First-principles data

Compound; Symmetry; Case; Method; Remark; Result; observed
TiWN₂; P-3m1; under 15 GPa pressure; PET-MAD-S 1.6 (machine-learned potential); -; mean atomic volume 9.4 Å³ per atom; -
InTaN₂F₂; P-4m2; -; PBE; -; mean atomic volume 11.9 Å³ per atom; -
Fe3TeO6; R3; -; PBEsol; -; "mass density 5.989 g/cm3; average nearest-neighbor distance ⟨d_NN⟩ 1.984 Å; a-axis lattice constant 5.216 Å; c-axis lattice parameter 13.81 Å; mean bond length between the Fe site and its 6 nearest neighbours 2.056 Å"; -
BiBa₂NbO₆; P4/mmm; lattice parameters set to YBa₂NbO₆ values; r²SCAN; -; density of states within about 0.2 eV of the Fermi energy 0.127 states/eV per atom; -
Ge₄SSe₂Te; Cm; -; PBEsol; doubtful: the gap is so narrow that the bands may be inverted; effective mass of electrons 0.18 m₀; -
Eu₂FeAl₈; P4/mmm; -; PBE+U; -; largest atomic spin magnetic moment 6.670 μB; -
AuCuNiSn; Pmm2; -; PET-OMat-S (machine-learned potential); -; formation energy from the elements -0.03 eV atom⁻¹; -
HfGeO4; Pc; on the lattice of HfZrO4; LDA; -; "average nearest-neighbor distance ⟨d_NN⟩ 1.903 Å; mean bond length between the Ge site and its 7 nearest neighbours 2.123 Å"; -
LiCuCl2; P4/mmm; -; PBE; -; "a-axis lattice constant 3.633 Å; c-axis lattice parameter 5.131 Å; mass density 3.466 g/cm3; average nearest-neighbor distance ⟨d_NN⟩ 2.566 Å"; -
ZnCdSn2O6; Cm; -; PBE; -; "a-axis lattice constant 11.67 Å; cell parameter along the b axis 3.276 Å; c-axis lattice parameter 7.834 Å; mass density 5.993 g/cm3; average nearest-neighbor distance ⟨d_NN⟩ 2.053 Å; interaxial angle β in the conventional cell 109.0 °"; -
WMoN₂; P3m1; +1.5% (10-10) biaxial strain; LDA; doubtful: the k-mesh, or the interpolation on it, may be too coarse; Fermi-surface average of v_F 3.726 10⁵ m/s; -
baddeleyite-type HfO₂; -; -; PBEsol; without LO-TO splitting; ω_max(Γ) 768 cm⁻¹; highest zone-centre phonon 773 cm⁻¹ (Raman scattering)